Simulation summary

Q: What does DFT-PBE give for Ge1 Hf1 O8 Ti1 Zr1 (space group #82) (+1% biaxial strain in the (001) plane)?
A: The lattice parameter a is 4.995 Å, the c lattice constant is 10.49 Å, the volumetric mass density is 6.577 g/cm³, the average nearest-neighbour interatomic distance is 1.891 Å, the minimum distance from Hf to its nearest neighbors is 2.133 Å and the largest Hf–ligand distance in the first coordination shell is 2.297 Å.

Q: What does DFT-PBEsol give for Cr1 Mo1 Si2 (space group #4) (remark: doubtful)?
A: The maximum atom-resolved spin moment is 0.288 Bohr magnetons.

Q: What does MACE-MPA-0 (machine-learned potential) give for Ag1 Li5 O2 S1 (space group #123) (+1.5% uniaxial strain along [100])?
A: The cell volume per atom is 14 Å³/atom.

Task: estimate the DFT-PBE result for C5 Mo2 W3 (space group #8) (remark: doubtful: it includes the strain energy of another functional's geometry).
Answer: formation enthalpy -0.2 eV atom⁻¹

Q: What does AM05 give for Ru2 Si1 (space group #194) (on the lattice of Ni2Si)?
A: The density of states within about 0.2 eV of the Fermi energy is 0.997 states/eV per atom.

Task: estimate the GFN1-xTB (tight binding) result for Al1 B3 N4 (space group #187) (at 0.5 GPa).
Answer: cell volume per atom 12 Å³/atom

Q: What does HSE06@PBE give for B20 RuSi (remark: doubtful: the step to a band edge, which was taken from another method's bands, may not hold here)?
A: The calculated bandgap energy is 0.5 eV.
In the lab, RuSi (P213) shows a band gap of 0.31 eV (activated resistivity).

Q: What does AM05 give for Mg1 N2 Si1 (space group #160)?
A: The cell volume per atom is 11 Å³/atom.

Q: What does PET-OMat-S (machine-learned potential) give for C4 Ge4 Nb3 Si5 (space group #6)?
A: The cell volume per atom is 14 Å³/atom.

Task: estimate the WC+SOC result for B2 CsCl.
Answer: calculated bandgap energy 4.8 eV
In experiments on CsCl (Pm-3m), the band gap is 8.3 eV.

Task: estimate the DFT-PBE result for wurtzite CuCl (+3% biaxial strain in the (0001) plane).
Answer: cell volume per atom 21 Å³/atom
Experimentally, unstrained CuCl (P63mc) has a volume of 21.25 Å³/atom (diffraction).

Task: estimate the DFT-r2SCAN result for N2 V1 W1 (space group #44).
Answer: density of states within about 0.2 eV of the Fermi energy 0.491 states/eV per atom and average Fermi velocity 4.089 10⁵ m/s

Q: What does HSE06@PBE give for Pt1 S4 Se2 W2 (space group #8)?
A: The calculated bandgap energy is 0.8 eV.

Task: estimate the PET-OMat-S (machine-learned potential) result for BaAl4 (space group I4/mmm) (at 2 GPa).
Answer: cell volume per atom 23 Å³/atom

Task: estimate the rev-vdW-DF2 result for MoReS4 (space group P-6m2).
Answer: density of states within about 0.2 eV of the Fermi energy 0.608 states/eV per atom

Task: estimate the GFN1-xTB (tight binding) result for Hf1 N8 Si5 (space group #6) (+3.6% biaxial strain in the (001) plane, other dimensions held).
Answer: calculated smallest valence-to-conduction band gap at the same k-point 1.726 eV

Task: estimate the DFT-PBEsol result for C3 Si5 (space group #215).
Answer: cell volume per atom 12 Å³/atom

Q: What does PET-OMat-S+D3(BJ) (machine-learned potential) give for trigonal Te (space group #152) (+3% biaxial strain in the (0001) plane)?
A: The lowest q = 0 optical phonon frequency ν_opt (minus sign if imaginary) is 77.02 1/cm.

Q: What does DFT-PBE give for Cl3 Hg1 K1 (space group #221)?
A: The cell volume per atom is 30 Å³/atom.

Task: estimate the rev-vdW-DF2 result for Bi1 Mn1 Te3 (space group #12) (+3% shear strain between [001] and [010]).
Answer: magnetization M 0.0 μB/atom

Task: estimate the Tersoff (force field) result for 4H-SiC (space group #186) (at 2.5 GPa).
Answer: lowest q = 0 optical phonon frequency ν_opt (minus sign if imaginary) 215.9 1/cm

Task: estimate the optB88-vdW result for B4 Nb1 Sc1 (space group #47).
Answer: calculated bandgap energy 0.0 eV

Q: What does revPBE give for Lu1 Ni5 (space group #191) (-1.2% biaxial strain in the (11-20) plane)?
A: The magnetization M is 0.2 μB/atom.

Task: estimate the DFT (LDA) result for Ba3 Bi1 Na1 O6 (space group #167) (+1% uniaxial strain along [1-100]).
Answer: cell volume per atom 17 Å³/atom

Task: estimate the SevenNet-l3i5 (machine-learned potential) result for SnGe9 (space group Imm2).
Answer: cell volume per atom 25 Å³/atom

Task: estimate the DFT-r2SCAN result for Mg2 O5 Zn3 (space group #8) (-1.2% biaxial strain in the (001) plane).
Answer: cell volume per atom 12 Å³/atom

Task: estimate the DFT-PBEsol result for Hf1 O3 Sr1 (space group #74) (+1% uniaxial strain along [100], other dimensions held).
Answer: lowest q = 0 optical phonon frequency ν_opt (minus sign if imaginary) 65.06 1/cm, average ε∞ 4.433 and n∞ (orientational average) 2.105

Task: estimate the PBE+D3(BJ) result for Pd3Ga2AlI2 (space group I-4m2).
Answer: volumetric mass density 7.547 g/cm³, average nearest-neighbour interatomic distance 2.720 Å, lattice parameter a 3.744 Å, c lattice constant 23.21 Å and average nearest-neighbor distance at the 10-coordinate Ga site 2.761 Å

Task: estimate the DFT-PBEsol result for P1 Ru2 (space group #62).
Answer: lattice parameter a 5.826 Å, unit cell dimension b 3.836 Å, c lattice constant 6.928 Å, volumetric mass density 9.999 g/cm³, average nearest-neighbour interatomic distance 2.271 Å and minimum distance from Ru to its nearest neighbors 2.258 Å
In the lab, it shows a = 5.902, b = 3.859, c = 6.896 Å (diffraction, on the paper's own axes) and a density of 9.855 g/cm³ (x-ray).

Q: What does DFT-r2SCAN give for Ta2Nb3As5 (space group C2/m)?
A: The lattice parameter a is 12.61 Å, the unit cell dimension b is 3.429 Å, the c lattice constant is 9.403 Å, the volumetric mass density is 8.957 g/cm³, the average nearest-neighbour interatomic distance is 2.596 Å and the β angle of the conventional unit cell is 112.2 °.

Q: What does DFT-r2SCAN give for Hg6 Se1 Te5 (space group #10)?
A: The volumetric mass density is 9.067 g/cm³, the average nearest-neighbour interatomic distance is 2.822 Å, the lattice parameter a is 7.952 Å, the unit cell dimension b is 4.213 Å, the c lattice constant is 10.50 Å and the β angle of the conventional unit cell is 91.98 °.

Q: What does GFN1-xTB (tight binding) give for Ge1 Sn1 (space group #12)?
A: The lowest q = 0 optical phonon frequency ν_opt (minus sign if imaginary) is 16.69 1/cm.